Crystal  Space group  System  observed  Method  Remark  Volume [Å³ per atom]
RbBiTe2  R-3m  -  -  PET-OMat-S (machine-learned potential)  -  40
In3Al3P2Sb4  P3m1, no. 156  under 1.5 GPa pressure  -  optB88-vdW  -  29
Cu2ZnSnS2Se2  Fmm2  -  -  r2SCAN meta-GGA  -  21
Ta3Ru  Immm, no. 71  -  -  PET-OMat-S (machine-learned potential)  -  17
ZrZn2  P6_3/mmc, no. 194  -  ZrZn2 (Fd-3m): volume 16.86 Å³/atom (diffraction)  vdW-DF3-opt2  -  17
CdZnS2  R3m, no. 160  -  -  r2SCAN meta-GGA  -  22
Ti3Ga  Pm-3n  -  Ti3Ga (P63/mmc): volume 16.54 Å³/atom (diffraction)  HSE06 hybrid DFT  -  16
CrAl  Pm-3m  -  -  AM05  not the ground state  14
Lu6AlGaN2  Fm-3m, no. 225  -  -  optB88-vdW  -  20
In4AlAs3Sb2  R3m, no. 160  biaxially strained by -1.5% in the (0001) plane  -  r2SCAN meta-GGA  -  29
NiFe2ZnN  P4/mmm  -  -  optB88-vdW  -  11
Nb4Co5Ir3  P2/m, no. 10  -  -  HSE06 hybrid DFT  doubtful  14
Ag2Au3Sn  P1, no. 1  -  -  r2SCAN meta-GGA  -  18
GaScIn2N4  C2/m  -  -  PET-OMat-S+D3(BJ) (machine-learned potential)  -  12
RbIn2  Imma, no. 74  -  -  DFT-LDA  -  31
CdZnSSe  Pmm2, no. 25  biaxially strained by -1.2% in the (001) plane  -  Stillinger-Weber (force field)  -  23
Pt  Fm-3m, no. 225  biaxially strained by +2.25% in the (111) plane  unstrained Pt (Fm-3m): volume 15.09 Å³/atom (diffraction)  GFN1-xTB (tight binding)  -  17
rhombohedral KNbO3  R3m  -  KNbO3 (P4mm): volume 12.98 Å³/atom (diffraction)  DFT (PBEsol)  -  13
TiC  I4/mmm, no. 139  -  TiC (Fm-3m): volume 10.13 Å³/atom (diffraction)  HSE06 hybrid DFT  -  10
A15 V3Si  -  -  volume 13.24 Å³/atom (diffraction)  DFT-LDA  -  12
YPd2Ge2  I4/mmm, no. 139  -  -  PET-OMAD-S (machine-learned potential)  -  18
ZrV2S4Se2  P-3m1, no. 164  biaxially strained by -2.25% in the (0001) plane  -  r2SCAN+rVV10  -  20
La2Ni2GeSi  P-6m2, no. 187  -  -  DFT-LDA  -  20
Ca2Ti2SnSiO10  C2, no. 5  biaxially strained by +0.75% in the (010) plane  -  rigid-ion Morse (force field)  -  13